DFT results

compound; symmetry; case; functional; remark; result; experimental value
ordered GaSe₀.₂₅S₀.₇₅; No. 156; under biaxial strain of +1.5% in the (0001) plane, other dimensions fixed; PBE; -; hole mass (harmonic mean over directions) 0.328 m_e; -
PdFe; No. 166; -; PBE; -; magnetic moment 1.57 μB per atom; PdFe (disordered fcc, Fm-3m): saturation moment per atom = 1.5 μB (298 K, atomically disordered)
Sr₂TiHfO₆; No. 87; -; MACE-MPA-0 (machine-learned potential); -; formation energy -3.41 eV per atom; -
wurtzite ZnO; P63mc; +1% uniaxial strain along [11-20], other dimensions held; PBEsol; -; "energy relative to the unstrained cell 0.636 meV/atom; uniaxial stress, positive in tension 2.015 GPa"; -
platinum dibismuthide; No. 164; initial symmetry P3̄m1; PBEsol; -; "density 12.84 g/cm³; mean distance to the nearest neighbour 2.760 Å; lattice constant a 4.065 Å; lattice constant c 5.539 Å; shortest distance from Pt to another atom 2.760 Å"; PtBi2 (pyrite, Pa-3): density = 13.526 g/cm³ (298 K)
GeS2O6; P21/c; on the lattice of GeSe2O6; HSE06@PBE; -; calculated smallest direct gap 4.059 eV; -
ordered Ga₀.₅Al₁.₅O₃; No. 148; -; GLLB-SC; -; calculated smallest direct gap 7.721 eV; Ga0.5Al1.5O3 (alloy, R-3c): band gap = 7.88 eV (film, XPS energy-loss onset)
HfPtS₂Se₂; No. 10; -; MACE-MPA-0+D3(BJ) (machine-learned potential); -; "shear modulus (Hill average) 18.67 GPa; Young's modulus (Hill average) 49.05 GPa"; -
TiSiC₂; No. 156; ordering with P3m1 symmetry, 38% of pairs unlike; SevenNet-l3i5 (machine-learned potential); -; volume 11.8 Å³ per atom; -
W₂MoS₄Se₂; -; two-dimensional structure, +1.5% equibiaxial in-plane strain; PET-OMat-S (machine-learned potential); -; "energy relative to the unstrained cell 6.262 meV/atom; mean in-plane stress, positive in tension 2.167 N/m"; -
ordered Ge₀.₁₂₅Si₀.₈₇₅; No. 6; under +1.5% shear between [010] and [100]; Tersoff (force field); -; lowest optical phonon at the zone centre (negative if imaginary) 136.5 cm⁻¹; -
TaVS₅; No. 107; -; PBE; -; volume 32.0 Å³ per atom; -
ordered Ga₀.₅Al₀.₅N; No. 156; -; PET-MAD-S 1.6 (machine-learned potential); -; volume 10.9 Å³ per atom; -
InGaS2; P-6m2; -; PBE; -; hole mass (harmonic mean over directions) 0.346 m_e; -
MgPb; No. 123; under biaxial strain of +3.6% in the (001) plane, other dimensions fixed; SevenNet-0 (machine-learned potential); doubtful: it relaxed to a cell whose proportions differ from the given one's by over 8%; lowest optical phonon at the zone centre (negative if imaginary) 91.42 cm⁻¹; -
wurtzite beryllium selenide; No. 186; under biaxial strain of +3% in the (0001) plane, other dimensions fixed; r2SCAN; -; "energy relative to the unstrained cell 17.97 meV/atom; mean in-plane stress, positive in tension 5.431 GPa"; -
Ru₃Pt; No. 221; -; PBE; -; volume 14.2 Å³ per atom; -
Bi₂Sb₂S₃Se₃; No. 160; -; HSE03; -; calculated smallest direct gap 0.598 eV; -
AgCuAl₂; No. 99; +3% axial strain in the [100] direction; EAM (force field); -; volume 15.7 Å³ per atom; -
CdHg₅S₆; No. 6; biaxial ε_∥ = -1.5%, (001) plane; Stillinger-Weber (force field); -; "energy relative to the unstrained cell 4.208 meV/atom; mean in-plane stress, positive in tension -1.819 GPa"; -
Zr2CN; R-3m; +1% biaxial strain in the (0001) plane, other dimensions held; PBEsol; -; "density of states within about 0.2 eV of the Fermi level 0.257 states/eV per atom; mean Fermi velocity 8.056 10⁵ m/s; energy relative to the unstrained cell 4.443 meV/atom; mean in-plane stress, positive in tension 5.856 GPa"; -
elemental antimony; No. 221; -; PW91; -; mean Fermi velocity 15.75 10⁵ m/s; -
HfZrAs₃Se; No. 99; under biaxial strain of +3% in the (110) plane, other dimensions fixed; r2SCAN; -; density of states within about 0.2 eV of the Fermi level 0.175 states/eV per atom; -
ordered Hf₀.₄Ti₀.₆N; No. 139; -; PBEsol; -; "lattice constant a 3.076 Å; lattice constant c 21.64 Å; density 9.253 g/cm³; mean distance to the nearest neighbour 2.099 Å; shortest distance from Ti to its first shell of neighbours 2.035 Å; longest distance from Ti to its first shell of neighbours 2.244 Å"; -
GaNbS4; P2/m; -1% biaxial strain in the (100) plane; PBE+D3(BJ); -; "longest distance from Ga to its first shell of neighbours 2.631 Å; strain normal to the (100) plane 0.518 %"; -
potassium hexafluoropalladate(IV); No. 225; -; PBEsol; -; formation energy -2.11 eV per atom; K2PdF6 (phase not stated): formation enthalpy = -2040 kJ/mol (298 K)
Sb2Te3; C2/c; -; PBE+D3(BJ); -; "density of states within about 0.2 eV of the Fermi level 0.374 states/eV per atom; energy relative to the Pnma structure 57.63 meV/atom"; -
Li₂Ca₄ZnCd; No. 166; biaxial ε_∥ = +1.5%, (0001) plane; PET-MAD-S 1.6 (machine-learned potential); -; volume 28.3 Å³ per atom; -
MoRe₂Se₄; No. 1; -; PBEsol; -; calculated band gap 0.94 eV; -
CdHgZnSe₃; No. 156; -; PBE; -; "shear modulus (Hill average) 16.50 GPa; Young's modulus (Hill average) 44.28 GPa; elastic constant C11 70.70 GPa; elastic constant C12 34.01 GPa; elastic constant C13 31.88 GPa; elastic constant C33 83.73 GPa"; -
La₃Sn; No. 221; -; LDA; -; density of states within about 0.2 eV of the Fermi level 1.305 states/eV per atom; -
cubic perovskite CaMoO₃; No. 221; in the SrMoO₃ lattice; r2SCAN; -; density of states within about 0.2 eV of the Fermi level 0.366 states/eV per atom; -